Calculated properties

r2SCAN+U gives Li5Ni2Fe2O10 (C2) a ρ of 4.27 g/cm³.
HSEsol predicts that Li2AuSb (C2/c) has a mean atomic volume of 17.6 Å³/atom. As measured, Li2AuSb (F-43m) has a volume of 16.71 Å³/atom (diffraction).